Calculated properties

gamma-GaSe (R3m), +3% biaxial strain in the (0001) plane; PBE+D3(BJ); V/N 25.4 Å³/atom [experiment: unstrained GaSe (P63/mmc): volume = 24.13 Å³/atom (diffraction)]
δ-molybdenum mononitride (P6_3mc, hexagonal); MACE-MPA-0 (machine-learned potential); V/N 9.9 Å³/atom [experiment: volume = 10.01 Å³/atom (diffraction)]
Sc2Ga2Al3N7 (Cm, monoclinic); PET-OMAD-S (machine-learned potential); V/N 9.5 Å³/atom
RhPd (P4/mmm, tetragonal), -2.4% uniaxial strain along [110]; SCAN; V/N 14.0 Å³/atom